Calculated properties

Within MACE-MPA-0 (machine-learned potential), TaS3 (tantalum trisulfide) in Cmcm (remark: doubtful: it includes the strain energy of another functional's geometry) is found to have a ΔEf of -0.77 eV per atom.
Within r2SCAN+rVV10, Ge2O3 in Pnma is found to have a reciprocal of the direction-averaged inverse hole effective mass of 1.317 m_e.
Ruddlesden–Popper K3Cd2F7 in I4/mmm was studied in PET-MAD-S 1.6 (machine-learned potential), where its lowest Γ-point phonon frequency excluding acoustic modes (imaginary reported as negative) equals -32.73 cm-1.
Within TM, Zr8C4O in P-4m2 (remark: doubtful: it includes the strain energy of another functional's geometry) is found to have a ΔEf of -1.06 eV per atom.
Ag2Te2Se in C2/m was studied in DFT (r2SCAN), where its minimum first-shell distance around Te equals 2.690 angstrom and its longest Te bond length in the first coordination shell equals 2.883 angstrom.
Within hybrid DFT (HSE06), InNi2U2 in P4/mbm is found to have a calculated VBM–CBM gap of 0.00 eV.
PbGaZr4C2 in P-6m2 was studied in DFT-PBEsol, where its volume per atom equals 17.4 A^3/atom.
Within r2SCAN0, Cu2GeSe3 (copper germanium selenide) in Cc (shear strain of +2.4% between the [100] and [010] directions) (remark: doubtful) is found to have a calculated min. direct gap of 1.231 eV. Experimentally, unstrained Cu2GeSe3 (Cc) has a band gap of 0.81 eV (300 K, optical absorption edge).
Within DFT-PBEsol, FeNi5As in P4/mmm (at 7.5 GPa) is found to have a calculated VBM–CBM gap of 0.00 eV.
CoTi2 in I4/mmm (under uniaxial strain of +2.4% in the [110] direction) was studied in LDA (VWN), where its net spin moment equals 0.00 Bohr magnetons per atom.
cadmium silicon phosphide chalcopyrite was studied in RS-DDH, where its calculated VBM–CBM gap equals 1.94 eV. Experimentally, it has a band gap of 2.2 eV (chalcopyrite, 0 K).
HfCdF6 in Fm-3m was studied in hybrid DFT (HSE06), where its calculated VBM–CBM gap equals 8.06 eV.
Within DFT-PBEsol, Ag3Sr2BaO6 in C2/m is found to have an elastic Debye temperature θD of 372.4 K.
Within DFT (LDA), TiMoGe in Pnma (at 5 GPa) is found to have an electronic DOS in a window of about ±0.4 eV centered on the Fermi energy of 0.554 states/eV per atom.
Within LAK, MoW3O12 in I4mm (under uniaxial strain of +2.4% in the [100] direction) is found to have an onset of the high-absorption region (α ≥ 10/μm) of 2.034 eV, a reflectance at 589 nm of 24.50 %, an index of refraction at 589 nm of 2.858, an index of refraction at 193 nm of 1.468 and a k at 193 nm of 0.879.
Within PBEsol+D3(BJ), C14H14Cl2CdN2O in P-1 (remark: doubtful) is found to have an average electron effective mass of 7.77 m_e.
Al3FeMn2 in P4/mmm (+1% (001) biaxial strain) was studied in DFT-PBEsol, where its net spin moment equals 0.00 Bohr magnetons per atom.
CaSnO3 (calcium tin oxide) in R-3 (-1.5% (0001) biaxial strain) was studied in DFT-PBEsol, where its total energy per atom referenced to zero strain equals 5.871 meV per atom and its average in-plane normal stress (+ tensile, − compressive) equals -4.491 GPa.
Within DFT-PBEsol, Ru2As3P in Pm (+2.4% (001) biaxial strain, out-of-plane dimension fixed) is found to have a total energy per atom referenced to zero strain of 22.34 meV per atom and an average in-plane normal stress (+ tensile, − compressive) of 9.110 GPa.
ZrCaSiGeO7 in P1 was studied in rigid-ion Morse (force field), where its volume per atom equals 13.1 A^3/atom.
Within DFT (r2SCAN), Sn7SSe5Te in R3m is found to have a ΔEf of -0.38 eV per atom.
Zn4S2SeTe in P3m1 (+1% uniaxial strain along [0001]) was studied in DFT (r2SCAN), where its a equals 3.976 angstrom, its c-axis length equals 26.45 angstrom, its mass per unit volume equals 4.882 g/cm3, its ⟨dNN⟩ equals 2.401 angstrom, its minimum first-shell distance around S equals 2.329 angstrom and its longest S bond length in the first coordination shell equals 2.405 angstrom.
KNaSe in Cmme was studied in DFT-PBEsol, where its reciprocal of the direction-averaged inverse hole effective mass equals 0.657 m_e.
Within optPBE-vdW, BiPb2AgNi3 in Cm (at the lattice parameters of Ni3AgSn2Bi) is found to have a calculated VBM–CBM gap of 0.00 eV.
Within DFT-PBEsol, Fe5B2 in C2/c is found to have a compression modulus of 229 GPa.
Within DFT (LDA), CdI2-type silicon disulfide in P-3m1 (at p = 8 GPa) is found to have a volume per atom of 15.2 A^3/atom. In the lab, SiS2 (I-42d) at ambient pressure shows a volume of 21.34 Å³/atom (diffraction).
SnCdCu2O4 in Imm2 was studied in SevenNet-0 (machine-learned potential) (remark: not the ground state), where its ΔEf equals -0.76 eV per atom.
Within rev-vdW-DF2, Ta2GeSeTe in P3m1 is found to have a ΔEf of -0.32 eV per atom.
Within PET-OMat-S (machine-learned potential), CuTa4 in I4/m is found to have a compression modulus of 178 GPa.
AgBa2SbO6 in I4/m (under uniaxial strain of -1.2% in the [001] direction) was studied in SevenNet-0+D3(BJ) (machine-learned potential), where its volume per atom equals 14.8 A^3/atom.
Within r2SCAN+rVV10, Sn2As2Te5 in P3m1 (P3m1 order with 36% unlike pairs) is found to have a ΔEf of -0.11 eV per atom.
Mg2ZnGe2O7 in P-421m was studied in MS2 (remark: doubtful: it includes the strain energy of another functional's geometry), where its ΔEf equals -1.89 eV per atom.